Simulation summary

WS2 (tungsten disulfide), two-dimensional crystal, 2L, θ = 180°, S atop S / DFT (LDA) / valence band maximum below the vacuum level 5.74 eV
α-iron / PET-OMat-S (machine-learned potential) / volume 11.4 A^3/atom [experiment: volume = 11.64 Å³/atom (10 K, diffraction)]
Mg2SeSO2 (R3m, no. 160), superlattice with a 1 + 1 repeat / MACE-MPA-0 (machine-learned potential) / volume 15.1 A^3/atom
Mg3Zn3S4Se2 (R3, no. 146), superlattice with a 2 + 2 repeat / PET-MAD-S 1.6 (machine-learned potential) / volume 22.2 A^3/atom